Within r2SCAN+rVV10, UTiO5 in Pma2 is found to have a density of 6.56 g/cm3, an energy relative to competing phases of 106 meV atom⁻¹ and a cohesive energy of 6.79 eV/atom.

Within HSE, Bi2HgO6 in P-31m is found to have a formation enthalpy of -0.54 eV/atom.

Eu2O2Br in I4/mmm was studied in GGA-PBE, where its largest atomic magnetic moment equals 6.27 μ_B, its magnetization equals 1.39 T, its unsigned degree of spin polarisation at E_F equals 100 % and its energy change from FM to the most stable non-FM ordering equals 1 meV per magnetic atom.

Within r²SCAN, LiVF3 in I4122 is found to have a magnetization M of 0.00 μB/atom.

CsKCdTe2 in I-4m2 was studied in HSEsol, where its theoretical band gap E_g equals 1.45 eV.

Ra2FeTaO6 in P4/mmm was studied in PBE+U, where its magnetization M equals 0.00 μB/atom.

Within r²SCAN, LaCoGe in P4/nmm is found to have a mean atomic volume of 21.2 Å^3/atom. As measured, it has a volume of 20.60 Å³/atom (diffraction).

LiMn2CuAs2 in P-4m2 was studied in r²SCAN, where its magnetization M equals 0.00 μB/atom.

Dy2O2IBr in P4mm was studied in rev-vdW-DF2, where its formation enthalpy equals -2.97 eV/atom.

Rb2SiF6 in Fm-3m was studied in an optimally tuned hybrid (PBE-based, with a spin-orbit correction), where its theoretical band gap indirectness (E_dir − E_g) from the optimally tuned hybrid equals 0.00 eV.

Within r²SCAN, NaPaF6 in Fm-3m is found to have a theoretical direct band gap of 5.09 eV.

Within r²SCAN, Rb2SnO2 in P212121 is found to have a mean atomic volume of 24.4 Å^3/atom. Measurements on it find a volume of 24.10 Å³/atom (diffraction).

Within r²SCAN, Ti3Nb2Ge3 in P63/mcm is found to have a density of 6.78 g/cm3, a cohesive energy of 5.46 eV/atom and a total DOS at the Fermi energy of 0.65 per eV per atom.

S3O4Cl6 in C2 was studied in HSE, where its theoretical band gap E_g equals 4.08 eV.

MgIrPtGa in F-43m was studied in GGA-PBE, where its magnetization M equals 0.00 μB/atom.

Within r2SCAN+rVV10, RbGaSnTe4 in Ama2 is found to have a density of 4.80 g/cm3, an energy relative to competing phases of 9 meV atom⁻¹ and a cohesive energy of 3.04 eV/atom.

Within r²SCAN, SiBPO6 in C2 is found to have a density of 2.63 g/cm3, an energy relative to competing phases of 35 meV atom⁻¹ and a cohesive energy of 6.10 eV/atom.

Within r2SCAN+rVV10, CsPb2FeO6 in C2/m is found to have a shear modulus of 21 GPa and a Young's modulus E of 55 GPa.

Within r²SCAN, RbFe2As2 in I4/mmm is found to have a density of 5.04 g/cm3, an energy relative to competing phases of -85 meV atom⁻¹ and a cohesive energy of 3.56 eV/atom.

Within r²SCAN, SrLa2Mg2Sn3 in P4/mmm is found to have a mean atomic volume of 31.9 Å^3/atom.

Within HSE, Mg6Pb2Si in Immm is found to have a theoretical direct band gap of 0.36 eV.

Li2MnCl4 in Imma was studied in r2SCAN+U, where its largest atomic magnetic moment equals 4.49 μ_B, its magnetization equals 0.40 T and its energy change from FM to the most stable non-FM ordering equals 0.0 meV per magnetic atom.

CoCl2 in Cm was studied in r2SCAN+rVV10, where its magnetization M equals 0.50 μB/atom.

spinel CdIn2Se4 in Fd-3m (gap: G0W0, wavelength: 589, thickness: 500) was studied in r2SCAN+rVV10 with independent particles and G0W0's gap, at long wavelengths, where its n(0) (IPA) equals 2.76 and its Δn(ω→0) in the IPA equals 0.000.